{"formula": "α-quartz SiO2", "sg": "P3121", "case": "-1% biaxial strain in the (0001) plane", "observed": "unstrained SiO2 (P3221): highest zone-centre phonon = 1157 cm⁻¹ (1.5 K, infrared reflectivity fit)", "xc": "DFT-PBEsol", "remark": "without LO-TO splitting", "highest Γ-point phonon frequency [1/cm]": 1138}
{"formula": "TiN", "xc": "vdW-DF-cx", "electronic DOS in a window of about ±0.2 eV centered on the Fermi energy [states/eV per atom]": 0.409, "avg. Fermi velocity vF [10⁵ m/s]": 7.245}
{"formula": "B2 RuAl", "sg": "Pm3̄m, #221", "case": "shear strain of +1.5% between the [110] and [001] directions", "xc": "DFT-PBEsol", "average nearest-neighbor distance ⟨dNN⟩ [angstrom]": 2.559, "minimum first-shell coordination distance d_min of Ru [angstrom]": 2.559, "maximum first-shell bond length around ruthenium [angstrom]": 2.595}
{"formula": "TiSiC₂", "sg": "P4̄m2, #115", "case": "biaxial ε∥ = -2%, (110) plane", "xc": "PET-OMat-S (machine-learned potential)", "volume [Å3/atom]": 12}
{"formula": "Pd", "observed": "resistivity = 11 μΩ cm (bulk value)", "xc": "DFT-PBEsol", "resistivity ρ at 300 K [micro-ohm cm]": 8}
{"formula": "NaYS₂", "sg": "R3̄m, #166", "xc": "r2SCAN+rVV10", "calculated lowest direct bandgap [eV]": 3.493}
{"formula": "L12 TiPd₃", "case": "keeping the TiZn₃ lattice", "xc": "DFT-PBEsol", "remark": "doubtful", "electronic DOS in a window of about ±0.2 eV centered on the Fermi energy [states/eV per atom]": 0.317}
{"formula": "cubic AlP", "observed": "zone-centre TO phonon = 439.4 cm⁻¹ (zincblende, single crystal)", "xc": "WC", "remark": "without LO-TO splitting", "highest Γ-point phonon frequency [1/cm]": 435}
{"formula": "Mg₆CdIn", "sg": "P6̄m2, #187", "xc": "WC", "remark": "doubtful: it includes the strain energy of another functional's geometry", "energy relative to the composition-weighted average of Mg₃Cd and Mg₃In in their P63/mmc forms [meV per atom]": 4.626}
{"formula": "rock-salt SrTe", "sg": "Fm3̄m, #225", "case": "biaxial ε∥ = +1.2%, (110) plane", "xc": "DFT-PBE", "orientationally averaged effective hole mass (harmonic average) [m0]": 0.355, "strain-induced change in total energy [meV per atom]": 2.056, "avg. in-plane stress (+ = tension) [GPa]": 0.742}
{"formula": "PtS", "sg": "P42/mmc", "observed": "a = 3.47, c = 6.12 Å (cooperite), density = 10.254 g/cm³ (cooperite, X-ray)", "xc": "DFT-PBEsol", "length of lattice vector a [angstrom]": 3.474, "c-axis lattice parameter [angstrom]": 6.069, "mass per unit volume [g/cc]": 10.30, "average nearest-neighbor distance ⟨dNN⟩ [angstrom]": 2.306, "mean bond length at the S site for 4-fold coordination [angstrom]": 2.306}
{"formula": "InGaAlN₃", "sg": "P3m1, #156", "case": "biaxial ε∥ = -2.4%, (0001) plane", "xc": "DFT-PBEsol", "C33 [GPa]": 404.7, "C44 [GPa]": 61.27, "strain-induced change in total energy [meV per atom]": 17.60, "avg. in-plane stress (+ = tension) [GPa]": -9.480, "Poisson's ratio (Hill)": 0.315, "longitudinal sound speed in the polycrystalline material [km/s]": 7.185}
{"formula": "GaBNAs", "sg": "P6̄m2, #187", "case": "biaxial ε∥ = -0.5%, (0001) plane", "xc": "PBE+D3(BJ)", "remark": "doubtful", "avg. in-plane stress (+ = tension) [GPa]": -2.806}
{"formula": "VMoC", "sg": "I4̄m2, #119", "xc": "PET-MAD-S 1.6 (machine-learned potential)", "remark": "without LO-TO splitting", "highest Γ-point phonon frequency [1/cm]": 795}
{"formula": "hexagonal YSi₂", "observed": "volume = 17.71 Å³/atom (diffraction)", "xc": "MS2", "volume [Å3/atom]": 19}
{"formula": "tetragonal LaOCl", "sg": "P4/nmm", "xc": "DFT-PBEsol", "calculated band-gap energy [eV]": 4.0}